Simulation summary

Formula  Symmetry  System  Theory  Remark  Result  experiment
Hf10 Mn1 Sn7  P-31m, #162  -  GGA-PBE  -  lattice parameter a 8.667 Å; c-axis length 5.877 Å  -
Ag4 Na4 S1 Se1 Te2  I4mm, #107  -  r²SCAN  -  lattice parameter a 6.145 Å; c-axis length 14.69 Å; volumetric mass density 5.326 g cm⁻³; nearest-neighbor distance averaged over all atoms 2.861 Å; shortest Ag–neighbor distance in the first coordination shell 2.725 Å; first-shell Ag bond distance (max.) 3.161 Å  -
LaAlO3  I4/mcm  +1% biaxial strain in the (001) plane  GGA-PBE  -  lattice parameter a 5.441 Å; c-axis length 7.614 Å; volumetric mass density 6.302 g cm⁻³; nearest-neighbor distance averaged over all atoms 2.044 Å; shortest Al–neighbor distance in the first coordination shell 1.903 Å; first-shell Al bond distance (max.) 1.940 Å  unstrained LaAlO3 (pseudocubic perovskite, R-3c): density 6.51 g/cm³ (single crystal, 298 K)
Ge1 Si2  Cm, #8  -  GGA-PBEsol  -  lattice parameter a 20.26 Å; cell length b 3.904 Å; c-axis length 6.754 Å; volumetric mass density 3.397 g cm⁻³; nearest-neighbor distance averaged over all atoms 2.372 Å; conventional unit cell angle β 109.4 °  -
CsCl-type YZn  -  at 6 GPa  GGA-PBE  -  lattice parameter a 3.479 Å; volumetric mass density 6.086 g cm⁻³; nearest-neighbor distance averaged over all atoms 3.013 Å; shortest Zn–neighbor distance in the first coordination shell 3.013 Å; first-shell Zn bond distance (max.) 3.013 Å; dilatation ΔV/V -8.098 %  YZn (CsCl type, Pm-3m) at ambient pressure: a = 3.577 Å (298 K)
Cd1 Ni1 O4  Imma, #74  at 3 GPa  GGA-PBEsol  -  lattice parameter a 5.148 Å; cell length b 6.489 Å; c-axis length 9.624 Å; volumetric mass density 4.857 g cm⁻³; nearest-neighbor distance averaged over all atoms 1.738 Å; shortest Ni–neighbor distance in the first coordination shell 1.832 Å  -
Al4 Ga1 In1 Sb6  P3m1, #156  +0.8% biaxial strain in the (0001) plane  GGA-PBE  -  lattice parameter a 4.488 Å; c-axis length 21.70 Å; volumetric mass density 4.488 g cm⁻³; nearest-neighbor distance averaged over all atoms 2.708 Å; shortest Sb–neighbor distance in the first coordination shell 2.685 Å; first-shell Sb bond distance (max.) 2.860 Å  -
GaAlCO  P3m1  at 15 GPa  GGA-PBEsol  -  lattice parameter a 3.212 Å; c-axis length 4.907 Å; volumetric mass density 4.723 g cm⁻³; nearest-neighbor distance averaged over all atoms 1.871 Å; shortest Al–neighbor distance in the first coordination shell 1.880 Å; first-shell Al bond distance (max.) 1.902 Å  -
Re1 S1 Se1  P-3m1, #164  -  PBE+D3(BJ)  -  lattice parameter a 3.156 Å; c-axis length 12.46 Å; volumetric mass density 9.181 g cm⁻³; nearest-neighbor distance averaged over all atoms 2.434 Å; shortest Se–neighbor distance in the first coordination shell 2.584 Å; first-shell Se bond distance (max.) 2.584 Å  -
Cl2 Nb1 S2  C2/m, #12  -1.6% uniaxial strain along [100]  r²SCAN+D3(BJ)  -  lattice parameter a 6.148 Å; cell length b 11.15 Å; c-axis length 6.624 Å; volumetric mass density 3.559 g cm⁻³; nearest-neighbor distance averaged over all atoms 2.318 Å; shortest S–neighbor distance in the first coordination shell 2.000 Å  Cl2 Nb1 S2 (C2/m): a = 6.278, b = 11.091, c = 6.693 Å (crystal structure determination, on the paper's own axes); unstrained Cl2 Nb1 S2 (monoclinic, C2/m): density 3.45 g/cm³ (X-ray density)
lonsdaleite Ge  -  +1% uniaxial strain along [11-20]  GGA-PBEsol  -  lattice parameter a 4.009 Å; c-axis length 6.596 Å; volumetric mass density 5.222 g cm⁻³; nearest-neighbor distance averaged over all atoms 2.459 Å; shortest Ge–neighbor distance in the first coordination shell 2.459 Å; first-shell Ge bond distance (max.) 2.474 Å  Ge (P63/mmc): a = 3.986, c = 6.577 Å (nanostructure, synchrotron X-ray diffraction); unstrained Ge (Fd-3m): density 5.327 g/cm³ (298 K, given as specific gravity)
karrooite (MgTi2O5)  Cmcm, #63  -1% biaxial strain in the (001) plane  GGA-PBE  -  lattice parameter a 3.716 Å; cell length b 9.717 Å; c-axis length 10.21 Å; volumetric mass density 3.605 g cm⁻³; nearest-neighbor distance averaged over all atoms 1.888 Å; shortest Mg–neighbor distance in the first coordination shell 2.012 Å  MgTi2O5 (Cmcm): a = 3.745, b = 9.728, c = 9.99 Å (diffraction, on the paper's own axes); unstrained MgTi2O5 (Cmcm): density 3.58 g/cm³
Ga2AlSbAs2  P3m1  -1% uniaxial strain along [11-20]  GGA-PBE  -  lattice parameter a 4.184 Å; c-axis length 10.26 Å; volumetric mass density 4.708 g cm⁻³; nearest-neighbor distance averaged over all atoms 2.514 Å; shortest Sb–neighbor distance in the first coordination shell 2.616 Å; first-shell Sb bond distance (max.) 2.682 Å  -
Bi1 Nb1 O4  I-4m2, #119  at 20 GPa  GGA-PBE  -  lattice parameter a 3.904 Å; c-axis length 11.32 Å; volumetric mass density 7.040 g cm⁻³; nearest-neighbor distance averaged over all atoms 1.989 Å; shortest O–neighbor distance in the first coordination shell 1.949 Å; first-shell O bond distance (max.) 2.142 Å  Bi1 Nb1 O4 (phase not stated) at ambient pressure: density 7.297 g/cm³ (from XRD lattice parameters)
Bi1 Sb3 Se2 Te4  Imm2, #44  at 0.5 GPa  r²SCAN  -  lattice parameter a 4.244 Å; cell length b 6.365 Å; c-axis length 22.41 Å; volumetric mass density 6.818 g cm⁻³; nearest-neighbor distance averaged over all atoms 3.000 Å; shortest Se–neighbor distance in the first coordination shell 2.968 Å  -
In6 Se7  P21/m, #11  at 1 GPa  GGA-PBEsol  -  lattice parameter a 9.328 Å; cell length b 4.037 Å; c-axis length 17.28 Å; volumetric mass density 6.450 g cm⁻³; nearest-neighbor distance averaged over all atoms 2.708 Å; shortest Se–neighbor distance in the first coordination shell 2.645 Å  In6 Se7 (P21/m): a = 9.433 Å (on the paper's own axes)
B4 N3 P1  Cm, #8  -0.75% biaxial strain in the (001) plane  GGA-PBEsol  -  lattice parameter a 10.14 Å; cell length b 2.684 Å; c-axis length 4.752 Å; volumetric mass density 3.356 g cm⁻³; nearest-neighbor distance averaged over all atoms 1.618 Å; shortest P–neighbor distance in the first coordination shell 1.794 Å  -
Hf1 O5 W1  I4mm, #107  at 20 GPa  GGA-PBEsol  -  lattice parameter a 5.195 Å; c-axis length 7.088 Å; volumetric mass density 7.679 g cm⁻³; nearest-neighbor distance averaged over all atoms 1.812 Å  -
Fe2NiAu3  Fd-3m  -  GGA-PBE  -  lattice parameter a 11.28 Å  -
WTiO4  Cmmm  +1.6% uniaxial strain along [010]  GGA-PBEsol  -  lattice parameter a 6.637 Å; cell length b 6.969 Å; c-axis length 2.822 Å; volumetric mass density 7.525 g cm⁻³; nearest-neighbor distance averaged over all atoms 1.981 Å; shortest W–neighbor distance in the first coordination shell 1.957 Å  -
InGaPAs  R3m  -  GGA-PBE  -  lattice parameter a 4.135 Å; c-axis length 40.70 Å; volumetric mass density 4.801 g cm⁻³; nearest-neighbor distance averaged over all atoms 2.479 Å  -
Al1 Au1 O12 Sb4  P2/m, #10  -0.8% biaxial strain in the (010) plane  GGA-PBE  -  lattice parameter a 4.535 Å; cell length b 9.412 Å; c-axis length 5.205 Å; volumetric mass density 6.749 g cm⁻³; nearest-neighbor distance averaged over all atoms 2.025 Å; shortest O–neighbor distance in the first coordination shell 1.967 Å  -
NbVO5  Pmn21  -  GGA-PBE  -  lattice parameter a 3.721 Å; c-axis length 12.38 Å; volumetric mass density 3.913 g cm⁻³; nearest-neighbor distance averaged over all atoms 1.764 Å  -
Ba2MnFeO6  P4/mmm  -  GGA-PBEsol  -  lattice parameter a 3.900 Å; c-axis length 7.805 Å; volumetric mass density 6.734 g cm⁻³; nearest-neighbor distance averaged over all atoms 2.109 Å; shortest O–neighbor distance in the first coordination shell 1.942 Å; first-shell O bond distance (max.) 1.961 Å  -
Ir1 Na4 O6 Ru1  C2, #5  at 4 GPa  GGA-PBEsol  -  lattice parameter a 5.372 Å; cell length b 9.297 Å; c-axis length 5.499 Å; volumetric mass density 6.166 g cm⁻³; nearest-neighbor distance averaged over all atoms 2.088 Å; shortest Ir–neighbor distance in the first coordination shell 2.034 Å  -
Mg1 Ni2 O4  I41/amd, #141  -  PBE+U  -  lattice parameter a 5.667 Å; c-axis length 8.944 Å  -
Co2 Fe1 Ni1  Cmmm, #65  -1.5% biaxial strain in the (001) plane  GGA-PBE  -  lattice parameter a 4.920 Å; cell length b 7.029 Å; c-axis length 2.523 Å; volumetric mass density 8.848 g cm⁻³; nearest-neighbor distance averaged over all atoms 2.460 Å; shortest Fe–neighbor distance in the first coordination shell 2.460 Å  -
Ga1 Ta1  Cmmm, #65  -1.5% uniaxial strain along [010]  GGA-PBE  -  lattice parameter a 3.640 Å; cell length b 4.355 Å; c-axis length 4.208 Å; volumetric mass density 12.48 g cm⁻³; nearest-neighbor distance averaged over all atoms 2.782 Å; shortest Ga–neighbor distance in the first coordination shell 2.782 Å  -
In3 N7 Sc4  R-3m, #166  -1% biaxial strain in the (0001) plane  GGA-PBE  -  lattice parameter a 3.227 Å; c-axis length 55.57 Å; volumetric mass density 6.188 g cm⁻³; nearest-neighbor distance averaged over all atoms 2.269 Å; shortest In–neighbor distance in the first coordination shell 2.319 Å; first-shell In bond distance (max.) 2.325 Å  -
Ba1 Mn1 O3  P63cm, #185  +1% uniaxial strain along [0001]  GGA-PBEsol  -  lattice parameter a 9.827 Å; c-axis length 4.941 Å; volumetric mass density 5.793 g cm⁻³; nearest-neighbor distance averaged over all atoms 2.071 Å; shortest Ba–neighbor distance in the first coordination shell 2.763 Å; first-shell Ba bond distance (max.) 2.877 Å  unstrained Ba1 Mn1 O3 (P63cm): a = 9.847, c = 4.808 Å (diffraction); unstrained Ba1 Mn1 O3 (β, hexagonal, P63/mmc): density 6.07 g/cm³ (pycnometry)
LiFePO4  R-3  +3% biaxial strain in the (0001) plane  GGA-PBE  not the ground state  lattice parameter a 5.068 Å; c-axis length 23.15 Å; volumetric mass density 3.053 g cm⁻³; nearest-neighbor distance averaged over all atoms 1.675 Å; shortest Li–neighbor distance in the first coordination shell 1.818 Å; first-shell Li bond distance (max.) 1.818 Å  unstrained LiFePO4 (triphylite, Pnma): density 3.45 g/cm³
Mn2PBr  R3m  -  rev-vdW-DF2  -  lattice parameter a 3.472 Å; c-axis length 22.25 Å; volumetric mass density 4.734 g cm⁻³; nearest-neighbor distance averaged over all atoms 2.373 Å  -